| Compound | Symmetry | System | lab value | Functional | Remark | Result |
|---|---|---|---|---|---|---|
| CsAg2F7 (cesium silver fluoride) | Pbcn, no. 60 | - | - | r2SCAN | the crystal is unstable | energy to give off F2 -0.34 eV per molecule |
| RbCdSb (rubidium cadmium antimonide) | P-6m2, no. 187 | start: r²SCAN | - | GW (G0W0 from r2SCAN) | - | calculated band gap 0.5 eV |
| Rb2LiBaCl5 | I4/mcm | - | - | PBE | - | calculated least direct gap 5.14 eV |
| Li5BiS4 (lithium bismuth sulfide) | R-3m, no. 166 | - | - | r2SCAN+rVV10 | - | density 3.41 g/cm³; cohesive energy 3.53 eV/atom |
| K3MnH5 (potassium manganese hydride) | I4/mcm, no. 140 | - | - | r2SCAN+rVV10 | - | net magnetic moment 0.0 μB/atom |
| Tl2HgO2 (thallium mercury oxide) | C2/m, no. 12 | - | - | HSE06 | - | calculated band gap 1.7 eV |
| α-Mg2C3 | - | - | density = 2.21 g/cm³ (X-ray density) | HSEsol | - | calculated least direct gap 3.51 eV; density 2.28 g/cm³; energy above competing phases 171 meV/atom |
| NaEuO(SO4) | Cmme, no. 67 | - | - | PBEsol | - | energy to lift an f electron into the empty bands, in the Hubbard-I limit 8.5 eV |
| CuAlF5 | Pmma | - | - | r2SCAN | - | density 3.96 g/cm³; energy above competing phases 40 meV/atom; cohesive energy 4.65 eV/atom |
| BaYb2NiO5 (barium ytterbium nickel oxide) | Immm, no. 71 | - | - | a test of r2SCAN+U's magnetic order (no splitting calculated) | - | mean altermagnetic splitting in HSE06 0.000 eV |
| MoIBr3 | P2/m, no. 10 | - | - | r2SCAN+rVV10 | - | net magnetic moment 0.0 μB/atom |
| TcCl4 (technetium chloride) | P2/c, no. 13 | - | TcCl4 (Pbca): density = 3.3 g/cm³ | r2SCAN+rVV10 | - | density 3.27 g/cm³; energy above competing phases -169 meV/atom; cohesive energy 3.42 eV/atom |
| Cs2TiS3 (cesium titanium sulfide) | Cmcm, no. 63 | - | - | r2SCAN+rVV10 | - | volume 31 Å³/atom |
| Cs2LiGaP2 | Ibam | - | - | rev-vdW-DF2 | - | density 4.16 g/cm³ |
| CdSbO2Cl | Cmcm, no. 63 | - | - | r2SCAN | - | net magnetic moment 0.0 μB/atom |
| HgAu2Se2 | Cmce | species: O2, start: crystal | - | r2SCAN | - | energy given off on taking up O2 2.08 eV per molecule; mass that the first step takes up as O2 3.5 % |
| Li2Sr4Mg6N7 (lithium strontium magnesium nitride) | P3m1, no. 156 | - | - | r2SCAN+rVV10 | - | density 3.52 g/cm³; states at Fermi level 0.075 per eV per atom |
| BaSrHf2O6 (barium strontium hafnium oxide) | Imm2, no. 44 | - | - | r2SCAN | - | density 7.95 g/cm³; energy above competing phases 13 meV/atom; cohesive energy 7.00 eV/atom |
| K4Ru3Cl12 (potassium ruthenium chloride) | R-3m, no. 166 | - | - | r2SCAN+rVV10 | - | net magnetic moment 0.0 μB/atom |
| Sc3Zr2Ru2Al3 | P4/mmm | no spin | - | r2SCAN | - | calculated band gap 0.0 eV |
| alpha-CdSO4 | Pmn21 | - | volume = 12.12 Å³/atom (diffraction) | HSE06 | - | volume 13 Å³/atom |
| CuScSe2 (copper scandium selenide) | P3m1, no. 156 | - | - | PBE | - | volume 21 Å³/atom |
| LaRu2Al2B (lanthanum ruthenium aluminum boride) | P4/mmm, no. 123 | - | - | r2SCAN | - | density 6.68 g/cm³; energy above competing phases -29 meV/atom; cohesive energy 5.67 eV/atom; states at Fermi level 0.32 per eV per atom |
| ScCuAuSi2 (scandium copper gold silicide) | I-4m2, no. 119 | no spin | - | r2SCAN | - | density 7.52 g/cm³; cohesive energy 4.61 eV/atom; states at Fermi level 0.21 per eV per atom |
| glaserite-type Tl2MoO4 | P-3m1, no. 164 | - | - | r2SCAN | - | density 6.83 g/cm³; energy above competing phases 9 meV/atom; cohesive energy 4.69 eV/atom |
| CeBiNSe2 | P4/nmm, no. 129 | - | - | HSE06 | - | calculated band gap 1.0 eV |
| SnI3 (tin iodide) | R-3, no. 148 | - | - | r2SCAN+rVV10 | - | calculated band gap 0.4 eV |
| Mn3Cr2F12 | R-3 | - | - | r2SCAN+U | - | net magnetic moment 0.0 μB/atom |
| La2O3Te | Immm, no. 71 | - | - | HSE06 | - | calculated band gap 0.6 eV |
| MgCd(SeO3)2 | P21/c, no. 14 | - | - | G0W0 with spin-orbit coupling | - | calculated band gap 6.1 eV |
| Zr-Ta-Ru compound ZrTaRu2 | Fm-3m, no. 225 | no spin | - | PBE | - | bulk modulus 216 GPa |
| L10 AgAu | P4/mmm, no. 123 | - | - | r2SCAN | - | density 14.58 g/cm³; energy above competing phases -19 meV/atom; cohesive energy 3.22 eV/atom; states at Fermi level 0.26 per eV per atom |